Compound & Space group & Case & Method & Volume per atom [Å^3/atom] & experiment \\
\hline
TiKF$_4$ & Cmcm & - & r2SCAN meta-GGA & 16 & - \\
MoCrC & Pna21 & - & r2SCAN meta-GGA & 11 & - \\
NaSbF$_6$ & R$\bar{3}$ & - & GGA-PBE & 18 & NaSbF6 (Fm-3m): volume = 17.13 Å³/atom (diffraction) \\
Be$_2$CaSi$_2$ & I4/mmm & no spin & GGA-PBE & 15 & - \\
LiAgBa2O4 & P4/mmm & - & r2SCAN+rVV10 & 16 & - \\
TiPdF$_6$ & R$\bar{3}$ & - & GGA-PBE & 15 & - \\
Th2RuSi3 & Imm2 & - & r2SCAN meta-GGA & 21 & - \\
Ti$_3$O$_5$ & C2/m & - & r2SCAN+U & 11 & volume = 10.93 Å³/atom (diffraction) \\
Th$_3$Se$_2$S$_4$ & P3m1 & - & r2SCAN+rVV10 & 31 & - \\
HgTaOF4 & P-1 & - & r2SCAN+rVV10 & 15 & - \\
PbCsF$_3$ & P6$_3$/mmc & - & HSE06 hybrid DFT & 26 & PbCsF3 (Pm-3m): volume = 22.12 Å³/atom (diffraction) \\
BiAgSr & P6$_3$/mmc & - & r2SCAN meta-GGA & 30 & volume = 29.10 Å³/atom (diffraction) \\
LiB2F7 & P-1 & - & r2SCAN meta-GGA & 12 & - \\
rorisite (CaClF) & P4/nmm & - & GGA-PBE & 18 & volume = 17.23 Å³/atom (diffraction) \\
ZnICl & Pmm2 & - & r2SCAN+rVV10 & 30 & - \\
InKS$_2$ & I$\bar{4}$2d & - & GGA-PBE & 30 & InKS2 (C2/c): volume = 27.91 Å³/atom (diffraction) \\
colquiriite-type GaCaLiF$_6$ & - & - & GGA-PBE & 13 & - \\
LiMgGaH6 & P1 & - & GGA-PBEsol & 10 & - \\
CrS & F$\bar{4}$3m & - & r2SCAN meta-GGA & 20 & CrS (P63/mmc): volume = 14.81 Å³/atom (diffraction) \\
BPO4 & P2/c & - & r2SCAN meta-GGA & 10 & BPO4 (P3121): volume = 9.48 Å³/atom (diffraction) \\
PbTl$_6$Pd & I4/m & - & r2SCAN meta-GGA & 28 & - \\
Li2SrGeTe4 & I-42m & - & r2SCAN+rVV10 & 30 & - \\
CoAgK$_3$O$_4$ & C2 & - & r2SCAN meta-GGA & 22 & - \\
Mn$_3$Sb$_2$As & Cmcm & - & r2SCAN meta-GGA & 20 & - \\